CaFe3O(PO4)3 (P21/m): theory against experiment

Volume
- calculated, r²SCAN+U: 12.01 Å³/atom
- lab: 11.91 Å³/atom (293 K, diffraction)